Experimentally, CoSi2 (Fm-3m) has a volume of 12.87 Å³/atom (diffraction). r²SCAN predicts that fluorite-type CoSi2 [Fm-3m, #225] has a V/N of 13 Å^3/atom.